Compound, Symmetry, System, Method, Remark, Volume [Å³/atom], experiment
KTlInBr3 (potassium thallium indium bromide), Imm2, -, PET-OMat-S (machine-learned potential), -, 38.1, -
TaVIr6Al4, I4/mmm, +2.4% uniaxial strain along [001], r2SCAN meta-GGA, -, 14.0, -
TaIr, P4/mmm, -, HSE06 hybrid DFT, -, 15.7, TaIr (Pmma): volume 15.47 Å³/atom (diffraction)
CoNiAs (cobalt nickel arsenide), P4/nmm, -, r2SCAN+rVV10, -, 12.0, -
Y2CuAl intermetallic, P4/mmm, -, HSE12s, -, 22.7, -
ordered Mg0.5Cd0.5S0.5Te0.5, R3m, -, MS1, -, 28.9, -
SrMg2CuGa intermetallic, I4mm, -, DFT-LDA, -, 21.7, -
Ca4TeSeF4, Cmmm, -, PET-OMAD-S (machine-learned potential), -, 18.0, -
Pt3Ni2Au intermetallic, P4/mmm, -, DFT-LDA, doubtful, 13.6, -
ordered AuBr1.5Cl0.5, Pm, -, HSE06+D3(BJ), -, 27.1, -
Au2Al3 intermetallic, P-3m1, -, r2SCAN-L, -, 17.9, -
ordered Zn0.5Cd0.25Hg0.25S, P-42m, -, r2SCAN meta-GGA, -, 22.4, -